{"formula": "orthorhombic O3RhSr", "sg": "#74", "xc": "HSE06", "maximum atom-resolved spin moment [Bohr magnetons]": 0.589}
{"formula": "monoclinic Br6CoPt", "sg": "#12", "case": "spins alternating (110) planes", "xc": "rVV10", "maximum atom-resolved spin moment [Bohr magnetons]": 2.421, "total energy with respect to the ferromagnetically initialised solution [meV per Co atom]": -7.60}
{"formula": "trigonal Ag3CeSb2", "sg": "#164", "xc": "B3LYP", "maximum atom-resolved spin moment [Bohr magnetons]": 0.996}
{"formula": "Ag2FeCuP2O8", "sg": "P-4", "case": "+1.5% uniaxial strain along [001]", "xc": "HSE06", "remark": "doubtful: it relaxed to a cell whose proportions differ from the given one's by over 8%", "maximum atom-resolved spin moment [Bohr magnetons]": 3.538, "energy relative to the unstrained structure [meV per atom]": 0.190, "uniaxial stress σ (positive in tension) [GPa]": 0.271}
{"formula": "EuOBr", "sg": "P4/nmm", "case": "+0.8% uniaxial strain along [001]", "xc": "MGGAC", "maximum atom-resolved spin moment [Bohr magnetons]": 5.907}
{"formula": "tetragonal NiRhTaZn", "sg": "#119", "case": "on the lattice of TaRhPtZn", "xc": "r2SCAN", "maximum atom-resolved spin moment [Bohr magnetons]": 0.000}
{"formula": "scheelite-type samarium arsenate", "xc": "r2SCAN-L", "maximum atom-resolved spin moment [Bohr magnetons]": 4.900}
{"formula": "rhombohedral nickel oxide", "sg": "#160", "xc": "HSE06", "maximum atom-resolved spin moment [Bohr magnetons]": 1.755, "lab value": "NiO (Fm-3m): ordered moment = 2 μB (for Ni, bulk)"}
{"formula": "cubic NiO4Sr2", "sg": "#227", "xc": "PBEsol+SOC", "maximum atom-resolved spin moment [Bohr magnetons]": 1.936, "maximum on-site orbital magnetic moment (absolute value) [Bohr magnetons]": 0.112}
{"formula": "rhombohedral FeHfLiO6Ti", "sg": "#146", "xc": "HSEsol", "maximum atom-resolved spin moment [Bohr magnetons]": 4.207}
{"formula": "Mn2O3", "sg": "R-3", "xc": "PBEsol+SOC", "maximum atom-resolved spin moment [Bohr magnetons]": 4.572, "maximum on-site orbital magnetic moment (absolute value) [Bohr magnetons]": 0.011, "lab value": "Mn2O3 (Pbca): ordered moment = 3.1 μB (for Mn, 2 K, neutron powder diffraction)"}
{"formula": "triclinic C10H24Cu2N4O8", "sg": "#2", "case": "at 2 GPa", "xc": "LDA", "remark": "not the ground state", "maximum atom-resolved spin moment [Bohr magnetons]": 0.000}
{"formula": "cubic Al4CoO8Zn", "sg": "#216", "xc": "LDA", "maximum atom-resolved spin moment [Bohr magnetons]": 2.328}
{"formula": "orthorhombic europium(II) iodide", "sg": "#62", "xc": "MGGAC", "maximum atom-resolved spin moment [Bohr magnetons]": 6.659}
{"formula": "trigonal CrCsO6S", "sg": "#149", "case": "spins 120° spiral", "xc": "PBEsol+U", "maximum atom-resolved spin moment [Bohr magnetons]": 1.133, "E − E(FM start) [meV per Cr atom]": -4.004}
{"formula": "monoclinic O7Si2VZr", "sg": "#5", "case": "spins alternating (010) planes", "xc": "r2SCAN", "maximum atom-resolved spin moment [Bohr magnetons]": 2.624}
{"formula": "plutonium trichloride", "case": "atomically thin sheet", "xc": "r2SCAN", "maximum atom-resolved spin moment [Bohr magnetons]": 4.708}
{"formula": "monoclinic Cl2FeH4O2", "sg": "#12", "case": "+3% uniaxial strain along [001], other dimensions held", "xc": "B3LYP", "maximum atom-resolved spin moment [Bohr magnetons]": 3.645}
{"formula": "cubic CrCs2I6In", "sg": "#225", "xc": "r2SCAN+rVV10", "remark": "not the ground state", "maximum atom-resolved spin moment [Bohr magnetons]": 3.251}
{"formula": "monoclinic Au4CoS7Sn2", "sg": "#5", "xc": "PBEsol", "remark": "not the ground state", "maximum atom-resolved spin moment [Bohr magnetons]": 1.988}
{"formula": "La2VNiO6", "sg": "R-3", "case": "-0.5% biaxial strain in the (0001) plane", "xc": "HSE06", "remark": "not the ground state", "maximum atom-resolved spin moment [Bohr magnetons]": 1.690}
{"formula": "monoclinic RbSe2Ti", "sg": "#15", "xc": "PBEsol+SOC", "maximum atom-resolved spin moment [Bohr magnetons]": 0.822, "maximum on-site orbital magnetic moment (absolute value) [Bohr magnetons]": 0.007}
{"formula": "trigonal LaMnO6Sb", "sg": "#149", "case": "+2% biaxial strain in the (0001) plane, other dimensions held", "xc": "mBEEF", "maximum atom-resolved spin moment [Bohr magnetons]": 2.840}
{"formula": "hexagonal Mn3O", "sg": "#182", "xc": "HSE06", "remark": "not the ground state", "maximum atom-resolved spin moment [Bohr magnetons]": 3.371}
{"formula": "cubic molybdenum dioxide", "sg": "#205", "case": "+1.2% shear strain between [001] and [110]", "xc": "HSE06", "maximum atom-resolved spin moment [Bohr magnetons]": 1.983}
{"formula": "rhombohedral MgNiO6Sn2", "sg": "#146", "case": "spins alternating (0001) planes", "xc": "HSE06", "maximum atom-resolved spin moment [Bohr magnetons]": 1.736}
{"formula": "ilmenite nickel titanate", "sg": "#148", "case": "-2% uniaxial strain along [0001]", "xc": "PBEsol", "maximum atom-resolved spin moment [Bohr magnetons]": 1.481, "energy relative to the unstrained structure [meV per atom]": 2.646, "uniaxial stress σ (positive in tension) [GPa]": -4.106, "lab value": "unstrained NiTiO3 (R-3): ordered moment = 2.3 μB (for Ni, neutron diffraction)"}
{"formula": "tetragonal BaFeLaNbO6", "sg": "#82", "xc": "MS2", "maximum atom-resolved spin moment [Bohr magnetons]": 0.078}
{"formula": "tetragonal AlCo4Ti5", "sg": "#123", "case": "-3% biaxial strain in the (110) plane, other dimensions held", "xc": "PBEsol", "maximum atom-resolved spin moment [Bohr magnetons]": 0.495, "half-trace of the in-plane stress tensor (compression negative) [GPa]": -12.32}
{"formula": "rhombohedral F6FeNi", "sg": "#148", "case": "at 2 GPa", "xc": "HSE06", "remark": "doubtful: the run may have ended in a false, metastable or unconverged electronic or spin state", "maximum atom-resolved spin moment [Bohr magnetons]": 4.174}
{"formula": "RuCuF6", "sg": "P-31c", "case": "on the lattice of RuAgF6", "xc": "r2SCAN+D3(BJ)", "maximum atom-resolved spin moment [Bohr magnetons]": 1.659}
{"formula": "trigonal IrO6RhSr", "sg": "#162", "xc": "HSE06", "remark": "doubtful: a missing or small moment may come from starting with too little spin, or none", "maximum atom-resolved spin moment [Bohr magnetons]": 0.487}